Computed values

Compound	Space group	Case	experiment	Theory	Result
ordered Mg0.5Zn0.5Se	#187	-	-	DFT (PBEsol)	average volume per atom 23.2 Å^3/atom
Al3B5P5As3	#156	-	-	r2SCAN meta-GGA	density of states within about 0.4 eV of the Fermi energy 0.077 states/eV per atom
CS2 (carbon bisulfide)	#136	+2.25% equibiaxial strain in (001)	-	HSE06+D3	average electron effective mass 1.51 m0
Hf3Ru4Zn	#166	+1% equibiaxial strain in (0001)	-	HSE06 hybrid DFT	density of states within about 0.2 eV of the Fermi energy 0.355 states/eV per atom; E_strained − E_unstrained 3.427 meV atom⁻¹; ⟨σ∥⟩ (tension positive) 3.570 GPa
Mo4SnSTe9	#8	-	-	HISS	density of states within about 0.4 eV of the Fermi energy 0.192 states/eV per atom
ordered GeSe0.5Te0.5	#8	+1.5% equibiaxial strain in (001)	-	SevenNet-0 (machine-learned potential)	average volume per atom 27.1 Å^3/atom
Ti2SiPTe2	P-4m2	-	-	DFT-LDA	average volume per atom 19.3 Å^3/atom
Sn3PbO8	#6	+2% equibiaxial strain in (001)	-	r2SCAN meta-GGA	εzz (z normal to the (001) plane) -2.512 %
cubic SrNbO3	-	-	SrNbO3 (Pnma): volume 13.07 Å³/atom (diffraction)	DFT (PBEsol)	average volume per atom 12.9 Å^3/atom
SnTe (stannous telluride)	#194	keeping the PbTe lattice	unstrained SnTe (rock-salt, Fm-3m): bulk modulus 42 GPa	r2SCAN meta-GGA	bulk modulus B0 31 GPa
RbAgC2	#131	-	-	r2SCAN meta-GGA	average volume per atom 26.9 Å^3/atom
Bi4Ge3O12 (bismuth orthogermanate)	#139	[110] axis strained uniaxially by +1.5%	unstrained Bi4Ge3O12 (I-43d): volume 15.34 Å³/atom (diffraction)	r2SCAN+D3(BJ)	average volume per atom 11.9 Å^3/atom